First-principles data

orthorhombic Al<sub>2</sub>In<sub>2</sub>AsSb<sub>3</sub> [Cmm2, No. 35] by DFT-PBEsol → crystallographic density D<sub>x</sub> 4.986 g/cc, mean NN distance 2.616 Å, cell parameter a 8.784 Å, unit cell dimension b 8.818 Å, lattice constant c 6.224 Å, mean separation ⟨d⟩ between aluminum and its 4 closest neighbors 2.635 Å
monoclinic Mg<sub>3</sub>ZnSi<sub>4</sub>O<sub>12</sub> [C2, No. 5] by DFT-PBEsol → crystallographic density D<sub>x</sub> 2.613 g/cc, mean NN distance 1.688 Å, cell parameter a 10.95 Å, unit cell dimension b 10.84 Å, lattice constant c 5.480 Å, angle between the a and c axes of the conventional cell 120.0 °
monoclinic Bi<sub>2</sub>Sb<sub>2</sub>SSe<sub>5</sub> [Pm, No. 6] by PBE+D3(BJ) → crystallographic density D<sub>x</sub> 6.741 g/cc, mean NN distance 2.811 Å, cell parameter a 7.045 Å, unit cell dimension b 4.054 Å, lattice constant c 9.682 Å, angle between the a and c axes of the conventional cell 104.2 °
In2GaAlSbAs3 [Pmm2] by DFT-PBEsol → crystallographic density D<sub>x</sub> 5.210 g/cc, mean NN distance 2.543 Å, cell parameter a 4.248 Å, unit cell dimension b 8.454 Å, lattice constant c 5.971 Å, mean separation ⟨d⟩ between antimony and its 4 closest neighbors 2.692 Å
orthorhombic Cs<sub>2</sub>PbSnI<sub>5</sub>Cl [Pmmm, No. 47] by DFT-PBE → crystallographic density D<sub>x</sub> 4.250 g/cc, mean NN distance 3.336 Å, cell parameter a 6.098 Å, unit cell dimension b 6.357 Å, lattice constant c 12.72 Å, mean separation ⟨d⟩ between chlorine and its 2 closest neighbors 3.049 Å
monoclinic gallium aluminum indium phosphide (Ga<sub>4</sub>Al<sub>3</sub>InP<sub>8</sub>) [Pm, No. 6] by DFT-PBEsol → crystallographic density D<sub>x</sub> 3.597 g/cc, mean NN distance 2.367 Å, cell parameter a 7.796 Å, unit cell dimension b 3.892 Å, lattice constant c 10.99 Å, angle between the a and c axes of the conventional cell 90.06 °
tetragonal titanium orthosilicate [I-4, No. 82] by DFT-PBEsol → crystallographic density D<sub>x</sub> 1.880 g/cc, mean NN distance 1.655 Å, mean separation ⟨d⟩ between silicon and its 4 closest neighbors 1.627 Å, mean separation ⟨d⟩ between titanium and its 4 closest neighbors 1.797 Å
cubic Si<sub>4</sub>GeC<sub>3</sub> [P-43m, No. 215] by DFT-PBE → crystallographic density D<sub>x</sub> 3.571 g/cc, mean NN distance 2.004 Å, cell parameter a 4.684 Å, mean separation ⟨d⟩ between germanium and its 4 closest neighbors 2.216 Å, mean separation ⟨d⟩ between carbon and its 4 closest neighbors 1.974 Å
cubic ordered Mn<sub>3</sub>Si<sub>0.75</sub>Ge<sub>0.25</sub> [Pm-3m, No. 221] by DFT-PBEsol (remark: doubtful) → crystallographic density D<sub>x</sub> 7.740 g/cc, mean NN distance 2.412 Å, cell parameter a 5.594 Å, mean separation ⟨d⟩ between silicon and its 8 closest neighbors 2.415 Å, mean separation ⟨d⟩ between germanium and its 8 closest neighbors 2.444 Å
orthorhombic Sr<sub>3</sub>Ca<sub>3</sub>Au<sub>2</sub>ZnHg [Amm2, No. 38] by DFT-PBEsol → crystallographic density D<sub>x</sub> 5.779 g/cc, mean NN distance 3.141 Å, cell parameter a 4.345 Å, unit cell dimension b 11.75 Å, lattice constant c 11.74 Å, mean separation ⟨d⟩ between mercury and its 9 closest neighbors 3.280 Å
monoclinic Ag<sub>2</sub>Ga<sub>2</sub>Se<sub>3</sub>S [C2, No. 5] by DFT-PBEsol → crystallographic density D<sub>x</sub> 5.522 g/cc, mean NN distance 2.400 Å, cell parameter a 12.38 Å, unit cell dimension b 5.918 Å, lattice constant c 5.800 Å, angle between the a and c axes of the conventional cell 117.9 °
triclinic ordered NbAs<sub>0.25</sub>P<sub>0.75</sub> [P1, No. 1] by DFT-PBE → crystallographic density D<sub>x</sub> 6.829 g/cc, mean NN distance 2.547 Å, mean separation ⟨d⟩ between phosphorus and its 6 closest neighbors 2.559 Å, mean separation ⟨d⟩ between arsenic and its 6 closest neighbors 2.590 Å
monoclinic tantalum niobium vanadium oxide (TaNbV<sub>2</sub>O<sub>10</sub>) [Pm, No. 6] by DFT-PBE → crystallographic density D<sub>x</sub> 3.943 g/cc, mean NN distance 1.788 Å, cell parameter a 5.506 Å, unit cell dimension b 3.453 Å, lattice constant c 11.87 Å, angle between the a and c axes of the conventional cell 90.05 °
rhombohedral bismuth iron ruthenium oxide (Bi<sub>2</sub>FeRuO<sub>6</sub>) [R3, No. 146] by DFT-PBE → crystallographic density D<sub>x</sub> 8.670 g/cc, mean NN distance 2.089 Å, cell parameter a 5.661 Å, lattice constant c 13.89 Å, mean separation ⟨d⟩ between ruthenium and its 6 closest neighbors 2.049 Å, mean separation ⟨d⟩ between iron and its 6 closest neighbors 2.087 Å
trigonal zinc cadmium sulfide (Zn<sub>5</sub>CdS<sub>6</sub>) [P31m, No. 157] by DFT-PBE → crystallographic density D<sub>x</sub> 4.146 g/cc, mean NN distance 2.371 Å, cell parameter a 6.761 Å, lattice constant c 6.391 Å, mean separation ⟨d⟩ between cadmium and its 4 closest neighbors 2.547 Å, mean separation ⟨d⟩ between zinc and its 4 closest neighbors 2.364 Å
Sc2AsPO8 [I-4m2] by DFT-r2SCAN → crystallographic density D<sub>x</sub> 4.039 g/cc, mean NN distance 1.705 Å, cell parameter a 6.679 Å, lattice constant c 5.969 Å, mean separation ⟨d⟩ between phosphorus and its 4 closest neighbors 1.540 Å, mean separation ⟨d⟩ between arsenic and its 4 closest neighbors 1.686 Å
cubic ordered Cs<sub>0.75</sub>K<sub>0.25</sub>Br [Im-3m, No. 229] by DFT-PBE → crystallographic density D<sub>x</sub> 3.888 g/cc, mean NN distance 3.745 Å, cell parameter a 8.649 Å, mean separation ⟨d⟩ between potassium and its 8 closest neighbors 3.745 Å, mean separation ⟨d⟩ between cesium and its 8 closest neighbors 3.745 Å
cubic rubidium calcium zinc bromide (Rb<sub>2</sub>CaZnBr<sub>6</sub>) [Fm-3m, No. 225] by DFT-PBE → crystallographic density D<sub>x</sub> 3.735 g/cc, mean NN distance 2.919 Å, cell parameter a 11.04 Å, mean separation ⟨d⟩ between rubidium and its 12 closest neighbors 3.903 Å
monoclinic tantalum vanadium niobium carbide (Ta<sub>2</sub>VNb<sub>3</sub>C<sub>6</sub>) [C2/m, No. 12] by DFT-PBEsol → crystallographic density D<sub>x</sub> 9.897 g/cc, mean NN distance 2.173 Å, cell parameter a 13.58 Å, unit cell dimension b 3.118 Å, lattice constant c 6.216 Å, angle between the a and c axes of the conventional cell 103.2 °
rhombohedral thallium indium vanadium oxide (TlInV<sub>2</sub>O<sub>6</sub>) [R3, No. 146] by DFT-PBEsol → crystallographic density D<sub>x</sub> 3.570 g/cc, mean NN distance 1.774 Å, cell parameter a 5.928 Å, lattice constant c 23.71 Å, mean separation ⟨d⟩ between indium and its 3 closest neighbors 2.048 Å, mean separation ⟨d⟩ between thallium and its 3 closest neighbors 2.188 Å
orthorhombic ordered Ge<sub>0.5</sub>Si<sub>0.5</sub>O<sub>2</sub> [C222<sub>1</sub>, No. 20] by DFT-PBE → crystallographic density D<sub>x</sub> 2.996 g/cc, cell parameter a 7.164 Å, unit cell dimension b 7.169 Å, lattice constant c 7.110 Å
Ag2AuIn [F222] by DFT-PBEsol → crystallographic density D<sub>x</sub> 12.34 g/cc, mean NN distance 2.914 Å, mean separation ⟨d⟩ between gold and its 12 closest neighbors 2.928 Å, mean separation ⟨d⟩ between silver and its 12 closest neighbors 2.928 Å
monoclinic HfSi<sub>2</sub>N<sub>4</sub> [Pm, No. 6] by DFT-PBE → crystallographic density D<sub>x</sub> 5.475 g/cc, mean NN distance 1.787 Å, cell parameter a 7.951 Å, unit cell dimension b 3.086 Å, lattice constant c 7.990 Å, angle between the a and c axes of the conventional cell 115.9 °
monoclinic Hf<sub>2</sub>ZrSTe<sub>5</sub> [Cm, No. 8] by r²SCAN+D3(BJ) → crystallographic density D<sub>x</sub> 6.936 g/cc, mean NN distance 2.756 Å, cell parameter a 20.35 Å, unit cell dimension b 3.923 Å, lattice constant c 6.707 Å, angle between the a and c axes of the conventional cell 90.75 °
triclinic ZrBr<sub>3</sub>Cl [P1, No. 1] by PBE+D3(BJ) → crystallographic density D<sub>x</sub> 3.911 g/cc, mean NN distance 2.504 Å, cell parameter a 6.454 Å, unit cell dimension b 6.605 Å, lattice constant c 7.698 Å, average Cl nearest-neighbor distance 2.418 Å
In3GaP3As [Pm] by DFT-PBE → crystallographic density D<sub>x</sub> 4.691 g/cc, mean NN distance 2.502 Å, cell parameter a 7.230 Å, unit cell dimension b 4.171 Å, lattice constant c 7.245 Å, angle between the a and c axes of the conventional cell 109.5 °
orthorhombic PtRuPd<sub>2</sub>Ni<sub>2</sub>Si<sub>3</sub> [Amm2, No. 38] by DFT-PBEsol → crystallographic density D<sub>x</sub> 10.18 g/cc, mean NN distance 2.341 Å, cell parameter a 3.586 Å, unit cell dimension b 10.11 Å, lattice constant c 6.395 Å, mean separation ⟨d⟩ between palladium and its 11 closest neighbors 2.700 Å
cubic intermetallic TiNb [Pm-3m, No. 221] by DFT-PBE → crystallographic density D<sub>x</sub> 6.728 g/cc, mean NN distance 2.826 Å, mean separation ⟨d⟩ between niobium and its 8 closest neighbors 2.826 Å, mean separation ⟨d⟩ between titanium and its 8 closest neighbors 2.826 Å
monoclinic tantalum hafnium carbide (Ta<sub>3</sub>Hf<sub>2</sub>C<sub>5</sub>) [Cm, No. 8] by DFT-PBEsol → crystallographic density D<sub>x</sub> 13.37 g/cc, mean NN distance 2.220 Å, cell parameter a 12.74 Å, unit cell dimension b 3.090 Å, lattice constant c 6.063 Å, angle between the a and c axes of the conventional cell 92.60 °
Sn3SiO8 [C2] by DFT-r2SCAN → crystallographic density D<sub>x</sub> 5.543 g/cc, mean NN distance 1.892 Å, cell parameter a 5.690 Å, unit cell dimension b 5.679 Å, lattice constant c 9.500 Å, angle between the a and c axes of the conventional cell 90.99 °
Sr2HfTiO6 [P4mm] by DFT-PBEsol → crystallographic density D<sub>x</sub> 6.416 g/cc, mean NN distance 2.085 Å, cell parameter a 5.624 Å, lattice constant c 4.072 Å, mean separation ⟨d⟩ between strontium and its 8 closest neighbors 2.762 Å
orthorhombic bismuth selenoiodide [Pnma, No. 62] by DFT-r2SCAN → crystallographic density D<sub>x</sub> 6.548 g/cc, mean NN distance 2.889 Å, cell parameter a 8.960 Å, unit cell dimension b 4.259 Å, lattice constant c 11.03 Å, mean separation ⟨d⟩ between selenium and its 3 closest neighbors 2.826 Å; vs experiment: density 7.16 g/cm³ (298 K, X-ray), a = 8.707, b = 4.22, c = 10.584 Å (on the paper's own axes)